Simulation summary

ordered InSe$_{1.25}$S$_{0.75}$ [Cm, monoclinic] (Cm configuration, 33% heteroatomic pairs) was studied in vdW-DF2 (remark: doubtful: the gap is so narrow that the bands may be crossed or inverted), where its calculated E$_g$ equals 0.13 eV.
the calcium cadmium niobium oxide CaCdNb$_4$O$_{12}$ [C2/m, monoclinic] (under uniaxial strain of -1.5% in the [010] direction) was studied in HSE, where its lattice constant a equals 11.15 Å, its lattice parameter b equals 8.969 Å, its unit cell dimension c equals 5.289 Å, its density equals 5.090 g/cm³, its ⟨d$_{NN}$⟩ equals 2.010 Å and its minimum first-shell coordination distance d$_{min}$ of Nb equals 1.955 Å.
Nb3Mo3SiGe [R3] was studied in r²SCAN, where its N(E) within ~0.2 eV of E$_F$ equals 0.361 states/eV per atom, its G$_{VRH}$ equals 120.2 GPa, its E$_{Hill}$ equals 305.6 GPa, its C11 equals 379.5 GPa, its C12 equals 140.2 GPa and its C13 equals 150.5 GPa.
Pb2NbN3 [C2/c] was studied in r²SCAN, where its average distance from the Pb site to the atoms in its nearest-neighbour shell equals 2.658 Å.
ordered InP$_{0.6}$As$_{0.4}$ [C2, monoclinic] was studied in GGA-PBEsol, where its formation energy per atom equals -0.20 eV atom⁻¹.
Within GGA-PBEsol, PtCo$_4$Ir$_2$GeSi$_4$ [I4mm, tetragonal] is found to have a total magnetic moment per atom of 0.14 μB per atom.
the silver zinc tin sulfide Ag$_2$ZnSnS$_4$ [P2, monoclinic] was studied in PET-OMat-S (machine-learned potential), where its G$_{VRH}$ equals 12.95 GPa, its E$_{Hill}$ equals 35.78 GPa, its highest Γ-point phonon frequency of the simulation cell equals 320.0 cm-1, its configurational energy (P$\bar{4}$2c ordering taken as zero) equals 97.34 meV/atom, its Poisson's ratio (Voigt–Reuss–Hill average) equals 0.381 and its aggregate compressional wave velocity V$_P$ equals 3.841 km s⁻¹.
B11 TiAu [P4/nmm] (+1.6% uniaxial strain along [001], other dimensions held) was studied in SCAN, where its N(E) within ~0.2 eV of E$_F$ equals 0.506 states/eV per atom, its average Fermi velocity equals 4.194 10⁵ m/s, its total energy per atom referenced to zero strain equals 2.966 meV/atom and its uniaxial stress σ (positive in tension) equals 4.271 GPa.
alpha-cristobalite SiO$_2$ was studied in Vashishta (force field), where its average volume per atom equals 13.5 A^3/atom. In experiments on it, the volume is 14.11 Å³/atom (10 K, diffraction).
Within r²SCAN, the lithium magnesium zinc nitride Li$_2$MgZnN$_2$ [R3m, rhombohedral] is found to have an average volume per atom of 9.9 A^3/atom.
Within HSE, intermetallic Co$_2$Cu$_5$Ni$_5$ [C2/m, monoclinic] (+0.75% equibiaxial strain in (001)) is found to have a total magnetic moment per atom of 0.66 μB per atom.
Within rMS-RPBEl, the vanadium silver selenide V$_6$AgSe$_8$ [R$\bar{3}$, rhombohedral] is found to have a formation energy per atom of -0.55 eV atom⁻¹.